Computed values

Q: What does r²SCAN+rVV10 give for rhombohedral P1 Se3 V1 (space group #148)?
A: The net magnetization is 0.00 μB per atom.

Task: estimate the r2SCAN meta-GGA result for MnNiSi (space group P63/mmc).
Answer: mass per unit volume 6.59 g/cm3, signed distance to the hull of all other phases (positive above) 71 meV/atom, cohesive energy of the solid 4.64 eV atom⁻¹ and density of states at the Fermi energy 0.46 per eV per atom

Q: What does r2SCAN meta-GGA give for tetragonal F2 Sr1 (space group #129)?
A: The formation energy per atom is -4.16 eV atom⁻¹.
Measurements on F2 Sr1 (fluorite, Fm-3m) find a formation enthalpy of -1217 kJ/mol.

Task: estimate the HSE06 with spin-orbit coupling result for tetragonal Ga1 Na1 Te2 (space group #140).
Answer: E_g,dir − E_g (HSE06+SOC) 0.28 eV and SOC-induced band gap narrowing (HSE06) 0.10 eV

Q: What does an optimally tuned hybrid (PBE-based) give for Cs2PbF6 (space group Fm-3m)?
A: The tuned short-range Hartree–Fock exchange fraction is 38.0 % and the WF spread Ω for the orbital used to tune the hybrid is 4.72 Å².

Task: estimate the DFT (PBE) result for tetragonal O2 Si1 (space group #119).
Answer: calculated smallest direct gap 5.65 eV
Experimentally, O2 Si1 (P42/mnm) has an optical gap of 8.75 eV (single crystal, 290 K, optical absorption threshold).

Q: What does r2SCAN meta-GGA give for LiBaPO4 (space group I-4)?
A: The formation energy per atom is -2.91 eV atom⁻¹.

Task: estimate the DFT (PBE) result for orthorhombic C1 K1 N1 (space group #44).
Answer: mass per unit volume 1.52 g/cm3, signed distance to the hull of all other phases (positive above) 115 meV/atom and cohesive energy of the solid 4.94 eV atom⁻¹
Experiment gives C1 K1 N1 (Fm-3m) a density of 1.5 g/cm³ (298 K).

Q: What does r2SCAN meta-GGA give for cubic Co1 Os1 Zr2 (space group #225)?
A: The formation energy per atom is -0.49 eV atom⁻¹.

Q: What does r²SCAN+rVV10 give for tetragonal N1 Pa1 S1 (space group #129) (no spin)?
A: The mass per unit volume is 9.45 g/cm3 and the cohesive energy of the solid is 7.08 eV atom⁻¹.

Q: What does r²SCAN+rVV10 give for tetragonal Ga1 Hf5 Te2 (space group #140)?
A: The cell volume per atom is 20.2 A^3/atom.

Q: What does r²SCAN+rVV10 give for Mg5NiMnO8 (space group Immm)?
A: The cell volume per atom is 9.6 A^3/atom.